Calculated properties

## orthorhombic BaSrHgP<sub>2</sub> (space group Cmc2<sub>1</sub>)
r²SCAN results
conduction-band effective mass: 0.19 m0

## tetragonal PbGaAlS<sub>4</sub> (space group P4/nbm)
r²SCAN results
harmonic average of the effective mass of holes over crystal directions: 0.458 m0

## GaAlNAs (space group P2221), +2% biaxial strain in the (010) plane
GGA-PBEsol results
volume: 16.2 A^3/atom

## Sn2Ge2SSe3 (space group Pm)
r2SCAN+rVV10 results
remark: doubtful
conduction-band effective mass: 0.37 m0

## tetragonal Fe<sub>3</sub>Ni<sub>2</sub> (space group I4/mmm)
HSE results
volume: 11.8 A^3/atom

## AlGeSe (space group R-3m), on the lattice of AlGeTe
HSE06+D3(BJ) results
theoretical smallest valence-to-conduction band gap at the same k-point: 1.079 eV

## VPd2Ni (space group P4/mmm), on the lattice of VPd2Au
HSE results
magnetic moment per atom: 0.93 μ_B/atom

## monoclinic AgF<sub>2</sub> (space group P2<sub>1</sub>/c), biaxially strained by +0.5% in the (001) plane
GGA-PBEsol results
volume: 15.0 A^3/atom
observed: unstrained AgF2 (Pbca): volume 13.80 Å³/atom (diffraction)

## rhombohedral BaPt<sub>4</sub>O<sub>8</sub> (space group R-3m)
DFT-LDA results
remark: doubtful: a missing or small moment may come from starting with too little spin, or none
average DOS within approximately ±0.4 eV of the Fermi level: 0.695 states/eV per atom

## Mo2SSeTe2 (space group R3m), +2.4% biaxial strain in the (0001) plane
r2SCAN+rVV10 results
a-axis length: 3.471 angstrom
c: 39.40 angstrom
mass per unit volume: 6.761 g cm⁻³
average nearest-neighbor distance: 2.580 angstrom
minimum first-shell distance around Se: 2.554 angstrom
maximum distance from Se to its first-shell neighbors: 2.554 angstrom

## InScO3 (space group R3c)
r²SCAN results
volume: 12.3 A^3/atom

## Ga3Al2P3As2 (space group R3m)
GGA-PBEsol results
remark: without LO-TO splitting
highest optical phonon frequency at Γ: 445 cm⁻¹

## cubic YScPd<sub>2</sub> (space group Fm-3m), at the lattice parameters of YScCu<sub>2</sub>
r²SCAN results
average DOS within approximately ±0.2 eV of the Fermi level: 0.585 states/eV per atom
average v<sub>F</sub>: 6.724 10⁵ m/s
direction-averaged Drude plasma frequency: 6.665 eV
ρ × λ (directional average): 8.361 10⁻¹⁶ Ω m²

## rhombohedral Mg<sub>6</sub>ZnS<sub>2</sub>Se<sub>5</sub> (space group R3m)
GGA-PBEsol results
volume: 24.5 A^3/atom

## TaNbAs2P2 (space group Cm)
DFT-LDA results
theoretical energy gap: 0.00 eV

## trigonal SrPtSeO<sub>6</sub> (space group P312)
GGA-PBEsol results
volume: 13.2 A^3/atom